DFT results

HSE06 predicts that thorium brannerite (ThTi₂O₆) has a volume of 12.8 Å^3/atom. In experiments on it, the volume is 12.86 Å³/atom (diffraction).
r2SCAN+rVV10 gives La4Sb3 [I-43d] a volume of 32.4 Å^3/atom. In the lab, La4Sb3 (I-43d) shows a volume of 31.89 Å³/atom (diffraction).
r2SCAN+rVV10 predicts that Zr₂NbTe₃ [P6̄2m] has a volume of 23.1 Å^3/atom.
HSE06 gives PbCu₇W₈O₃₂ [C2] a volume of 11.5 Å^3/atom.
r²SCAN predicts that Al₉O₁₂(AsO₄) [P2₁] has a volume of 10.0 Å^3/atom.
r²SCAN gives CoSc9Ga2Ta3Nb9O48 [P1] a volume of 11.4 Å^3/atom.
r2SCAN+rVV10 predicts that KBa6CaBi3Te3 [R3] has a volume of 41.0 Å^3/atom.
r²SCAN predicts that Fe₂PdPt [P4/mmm] has a volume of 13.8 Å^3/atom.